Task: estimate the MACE-MPA-0 (machine-learned potential) result for tetragonal Ti₃Cu₄ (#139).
Answer: average volume per atom 14.0 A^3/atom
When Ti3Cu4 (I4/mmm) is measured, the volume is 13.86 Å³/atom (diffraction).

Q: What does DFT-LDA give for hexagonal USn (#194)?
A: The density of states within about 0.2 eV of the Fermi energy is 2.677 states/eV per atom, the mean Fermi velocity ⟨vF⟩ is 1.517 10⁵ m/s, the spin polarisation in the vicinity of the Fermi level is 34.87 % and the largest on-site spin moment is 2.008 μB.

Task: estimate the r²SCAN+D3(BJ)-ATM result for tetragonal La₄PSe₃ (#139) (+2.25% biaxial strain in the (001) plane).
Answer: density of states within about 0.2 eV of the Fermi energy 0.513 states/eV per atom

Q: What does PET-OMat-S (machine-learned potential) give for CdTaNi2 (P4/mmm)?
A: The single-crystal elastic constant C44 is 53.76 GPa, the νH is 0.331, the polycrystalline longitudinal elastic wave velocity vl is 4.193 km/s, the transverse elastic wave velocity in the polycrystal is 2.108 km/s and the elastic Debye temperature θD is 284.0 K.

Task: estimate the r²SCAN-L result for YbAg2 (Fd-3m).
Answer: ΔHf -0.33 eV/atom

Task: estimate the r²SCAN result for SbTeSe3 (P21/m) (at 6 GPa).
Answer: reflectance at 589 nm 53.99 %, refractive index at 589 nm 4.649, imaginary part of the refractive index at 589 nm 2.917, refractive index at 193 nm 0.980 and imaginary part of the refractive index at 193 nm 1.856

Q: What does SCAN give for trigonal InGaAlN₃ (#156)?
A: The average volume per atom is 12.4 A^3/atom.

Q: What does r²SCAN give for tetragonal Fe₄IrCoGe₂ (#115)?
A: The average volume per atom is 12.2 A^3/atom.